{"formula": "Ca(OH)₂", "sg": "P-3m1", "experiment": "highest zone-centre phonon 3640 cm⁻¹ (portlandite, powder, FTIR transmittance in KBr pellet)", "xc": "PBE+D3", "remark": "without LO-TO splitting", "highest Γ-point phonon frequency [1/cm]": 3696}